triclinic Al5Ge3 in P1 was studied in GGA-PBEsol, where its bulk modulus K equals 56 GPa.
Within rSCAN, tetragonal ordered ZrTiGe0.5Si0.5 in P4mm is found to have a DOS within ~0.2 eV of E_F of 0.831 states/eV per atom.
trigonal barium zinc oxysulfide in P3m1 was studied in r²SCAN (remark: without LO-TO splitting), where its maximum zone-center phonon frequency (no LO-TO splitting) equals 542 cm^-1.
monoclinic Ga2GeTe4 in C2/m was studied in GGA-PBEsol, where its lattice parameter a equals 13.80 Å, its unit-cell parameter b equals 4.288 Å, its unit cell dimension c equals 6.902 Å, its mass per unit volume equals 6.222 g cm⁻³, its avg. NN distance r_NN equals 2.703 Å and its angle β between the conventional lattice vectors a and c equals 109.2 °.
monoclinic K2Ag2ZrSe4 in C2/m was studied in GGA-PBEsol, where its bulk modulus K equals 37 GPa.
AlN in Fm-3m (-3.6% biaxial strain in the (001) plane) was studied in mBEEF, where its average volume per atom equals 7.8 Å^3/atom. Experiment gives unstrained AlN (P63mc) a volume of 10.43 Å³/atom (diffraction).
orthorhombic Ti2GaP in Cmcm (in the Zr2GaP lattice) was studied in r²SCAN (remark: without LO-TO splitting), where its maximum zone-center phonon frequency (no LO-TO splitting) equals 333 cm^-1.
LiZrRuBi in F-43m was studied in PET-OMAD-S (machine-learned potential), where its minimum optical phonon frequency ω_min at the Γ point (imaginary modes negative) equals 147.5 cm^-1, its average lattice thermal conductivity at 300 K equals 6.359 W m-1 K-1 and its mean phonon thermal conductivity κ_ph at 300 K, excluding phonon-isotope scattering equals 6.552 W m-1 K-1.
monoclinic Ti2Ag3 in C2/m was studied in r2SCAN+rVV10, where its DOS within ~0.2 eV of E_F equals 0.702 states/eV per atom, its near-E_F spin polarization equals 13.06 % and its maximum atom-resolved spin moment equals 1.328 Bohr magnetons.
Within GGA-PBEsol, rhombohedral K3Ag3Bi2 in R-3m (remark: doubtful) is found to have an orientationally averaged electronic relative permittivity ε_r,∞ of 11.16 and an orientationally averaged refractive index in the long-wavelength limit of 3.341.
tetragonal VNO5 in P4/nmm was studied in PBEsol+U+D3(BJ)-ATM, where its calculated smallest valence-to-conduction band gap at the same k-point equals 1.723 eV.
Within GGA-PBEsol, tetragonal LaZr3 in P4/mmm is found to have an electron-phonon resistivity at 300 K of 58.5 uOhm cm.
tetragonal YCuP2 in I-4m2 was studied in r²SCAN (remark: without LO-TO splitting), where its maximum zone-center phonon frequency (no LO-TO splitting) equals 438 cm^-1.
trigonal ordered WS0.75Se1.25 in P3m1 (+2.4% (0001) biaxial strain) was studied in rVV10, where its average volume per atom equals 21.0 Å^3/atom.
Within HSE, rhombohedral ordered Cd0.4Zn0.6S0.2Se0.8 in R3m (-3% (11-20) biaxial strain) is found to have an out-of-plane strain ε_⊥ for the (11-20) orientation of 2.764 %.
Within GGA-PBEsol, hexagonal CdYZn4 in P6/mmm (in the MgYZn4 lattice) is found to have an electron-phonon resistivity at 300 K of 26.9 uOhm cm.
Within SevenNet-0 (machine-learned potential), Nb2Cr3Mo in R-3m is found to have a bulk modulus K of 208 GPa.
Within GFN1-xTB (tight binding), monoclinic Ga4NP2As in Cm ((001) biaxial strain, ε_∥ = +2.4%, ε_⊥ = 0) is found to have a total energy per atom referenced to zero strain of 11.20 meV per atom and a mean biaxial stress (tension positive) of 3.488 GPa.
Within MS-PBEl, cubic Y2CuAu in Fm-3m is found to have a DOS within ~0.2 eV of E_F of 0.544 states/eV per atom and a Fermi velocity averaged over the Fermi surface of 4.791 10⁵ m/s.
monoclinic Ba3RhO6 in C2/m was studied in GGA-PBEsol (remark: not the ground state), where its DOS within ~0.2 eV of E_F equals 0.349 states/eV per atom, its near-E_F spin polarization equals 47.59 % and its maximum atom-resolved spin moment equals 1.281 Bohr magnetons.
tetragonal ordered InP0.25As0.75 in P-4m2 was studied in GGA-PBEsol, where its formation enthalpy equals -0.19 eV atom⁻¹.
Within r2SCAN+SOC, ZrMo2AlN4 in P3m1 (on the lattice of WMo2AlN4) is found to have a DOS within ~0.2 eV of E_F of 0.463 states/eV per atom.
cubic perovskite BaRuO3 in Pm-3m was studied in HSE (remark: doubtful), where its DOS within ~0.2 eV of E_F equals 0.191 states/eV per atom and its maximum atom-resolved spin moment equals 1.164 Bohr magnetons.
scheelite-type yttrium orthovanadate in I4_1/a (-3% (100) biaxial strain) was studied in r²SCAN, where its average volume per atom equals 11.4 Å^3/atom. As measured, unstrained YVO4 (I41/amd) has a volume of 13.28 Å³/atom (diffraction).